Computed values

Task: estimate the HSE result for LaZr2Si [#63].
Answer: theoretical band gap 0.0 eV

Task: estimate the LDA (VWN) result for PbHfS3 [#221].
Answer: theoretical band gap 0.5 eV

Task: estimate the HSE12s result for Ti5Co2 [#15].
Answer: theoretical band gap 0.0 eV

Q: What does HSEsol give for Al2InGa5As7Sb [Pm] (+1% uniaxial strain along [001], other dimensions held) (remark: doubtful: the result may owe much to the strain of another method's geometry)?
A: The theoretical band gap is 0.2 eV.

Task: estimate the GGA-PBEsol result for NbVPt14 [#44].
Answer: theoretical band gap 0.0 eV

Task: estimate the HSE result for KBiSTe [#160].
Answer: theoretical band gap 2.0 eV

Q: What does HSE give for lime (calcia) ((110) biaxial strain, ε∥ = -3.6%, ε⊥ = 0)?
A: The theoretical band gap is 5.2 eV.
Measurements on unstrained CaO (Fm-3m) find a band gap of 7.0 eV.

Task: estimate the r2SCANh result for pyrochlore bismuth pyrostannate [#227].
Answer: theoretical band gap 3.8 eV
In the lab, Bi2Sn2O7 (phase not stated) shows an optical gap of 2.75 eV (Tauc plot, hydrothermal powder, UV-vis diffuse reflectance).